{"compound": "CaFe2As2O8", "space_group": "P1", "method": "PBE+U", "a-axis length [angstrom]": 5.292, "b [angstrom]": 5.305, "unit-cell parameter c [angstrom]": 7.958}
{"compound": "HfO2S2Sn", "space_group": "Cmmm", "system": "at 16 GPa", "method": "DFT (PBEsol)", "a-axis length [angstrom]": 6.585, "b [angstrom]": 8.365, "unit-cell parameter c [angstrom]": 3.263, "mass per unit volume [g/cm3]": 7.268, "mean nearest-neighbor separation [angstrom]": 2.159, "average Sn-site bond length (4 nearest neighbors) [angstrom]": 2.067}
{"compound": "Fe2Ge3Sc3", "space_group": "Cmcm", "method": "DFT (PBE)", "a-axis length [angstrom]": 4.025, "b [angstrom]": 10.14, "unit-cell parameter c [angstrom]": 13.13}
{"compound": "YLuO3", "space_group": "R-3c", "method": "DFT (PBEsol)", "a-axis length [angstrom]": 5.808, "unit-cell parameter c [angstrom]": 14.16, "mass per unit volume [g/cm3]": 7.513, "mean nearest-neighbor separation [angstrom]": 2.157}
{"compound": "orthorhombic nickel germanide", "system": "+2% biaxial strain in the (001) plane", "method": "DFT (PBEsol)", "a-axis length [angstrom]": 5.404, "b [angstrom]": 3.529, "unit-cell parameter c [angstrom]": 5.585, "mass per unit volume [g/cm3]": 8.190, "mean nearest-neighbor separation [angstrom]": 2.336, "shortest Ge–X distance (X in the first shell) [angstrom]": 2.336, "experiment": "NiGe (Pnma): a = 5.4, b = 3.45, c = 5.85 Å (powder, X-ray diffraction, on the paper's own axes)"}
{"compound": "Co2CuGaO4", "space_group": "C2/m", "system": "+1.6% biaxial strain in the (100) plane", "method": "DFT-LDA", "a-axis length [angstrom]": 11.60, "b [angstrom]": 2.817, "unit-cell parameter c [angstrom]": 4.897, "mass per unit volume [g/cm3]": 6.596, "mean nearest-neighbor separation [angstrom]": 1.888, "shortest Co–X distance (X in the first shell) [angstrom]": 1.867}
{"compound": "FeB-type hafnium monosilicide", "space_group": "Pnma", "system": "+1% biaxial strain in the (001) plane", "method": "DFT (PBEsol)", "a-axis length [angstrom]": 6.907, "b [angstrom]": 3.804, "unit-cell parameter c [angstrom]": 5.184, "mass per unit volume [g/cm3]": 10.07, "mean nearest-neighbor separation [angstrom]": 2.579, "shortest Si–X distance (X in the first shell) [angstrom]": 2.471, "experiment": "HfSi (Pnma): a = 6.889, b = 3.772, c = 5.223 Å (diffraction, on the paper's own axes); unstrained HfSi (FeB type, Pnma): density 10.27 g/cm³"}
{"compound": "NiPtRu2", "space_group": "P3m1", "method": "DFT (PBE)", "a-axis length [angstrom]": 2.723, "unit-cell parameter c [angstrom]": 8.514, "mass per unit volume [g/cm3]": 13.84, "mean nearest-neighbor separation [angstrom]": 2.589}
{"compound": "C4MoTi2Zr", "space_group": "C2/m", "method": "DFT (r2SCAN)", "a-axis length [angstrom]": 10.38, "b [angstrom]": 3.135, "unit-cell parameter c [angstrom]": 5.433, "mass per unit volume [g/cm3]": 6.318, "mean nearest-neighbor separation [angstrom]": 2.178, "angle β between the conventional lattice vectors a and c [°]": 100.2}
{"compound": "Au2Ag3In5Sn2", "space_group": "Cm", "system": "+2% biaxial strain in the (001) plane", "method": "DFT (PBEsol)", "a-axis length [angstrom]": 10.48, "b [angstrom]": 4.614, "unit-cell parameter c [angstrom]": 11.47, "mass per unit volume [g/cm3]": 9.643, "mean nearest-neighbor separation [angstrom]": 2.849, "shortest Sn–X distance (X in the first shell) [angstrom]": 2.890}
{"compound": "Ba3Hf3Al2C2", "space_group": "P-4m2", "method": "DFT (PBE)", "a-axis length [angstrom]": 4.789, "unit-cell parameter c [angstrom]": 10.80, "mass per unit volume [g/cm3]": 6.874, "mean nearest-neighbor separation [angstrom]": 2.613}
{"compound": "MoWN2", "space_group": "P-6m2", "system": "-1% biaxial strain in the (0001) plane", "method": "DFT (PBEsol)", "a-axis length [angstrom]": 2.820, "unit-cell parameter c [angstrom]": 11.49, "mass per unit volume [g/cm3]": 12.91, "mean nearest-neighbor separation [angstrom]": 2.151, "shortest W–X distance (X in the first shell) [angstrom]": 2.138, "maximum distance from W to its first-shell neighbors [angstrom]": 2.178}
{"compound": "Hf2Li6O7", "space_group": "C2/c", "system": "-1.2% uniaxial strain along [100]", "method": "DFT (PBE)", "a-axis length [angstrom]": 10.30, "b [angstrom]": 6.000, "unit-cell parameter c [angstrom]": 10.20, "mass per unit volume [g/cm3]": 5.466, "mean nearest-neighbor separation [angstrom]": 2.001, "shortest Hf–X distance (X in the first shell) [angstrom]": 2.031, "experiment": "Hf2Li6O7 (C2/c): a = 10.416, b = 5.968, c = 10.159 Å (powder X-ray diffraction, on the paper's own axes)"}
{"compound": "CaGa2", "space_group": "P6/mmm", "method": "DFT (PBEsol)", "remark": "doubtful", "a-axis length [angstrom]": 4.315, "unit-cell parameter c [angstrom]": 3.998, "experiment": "a = 4.323, c = 4.323 Å (AlB2 type)"}
{"compound": "S", "space_group": "P3221", "method": "DFT (PBE)", "remark": "doubtful", "a-axis length [angstrom]": 5.170}
{"compound": "Sn2S3Te", "space_group": "P3m1", "system": "-1.2% biaxial strain in the (0001) plane", "method": "PBE+D3(BJ)", "a-axis length [angstrom]": 3.702, "unit-cell parameter c [angstrom]": 24.46, "mass per unit volume [g/cm3]": 5.277, "mean nearest-neighbor separation [angstrom]": 2.650, "shortest Sn–X distance (X in the first shell) [angstrom]": 2.588, "maximum distance from Sn to its first-shell neighbors [angstrom]": 2.933}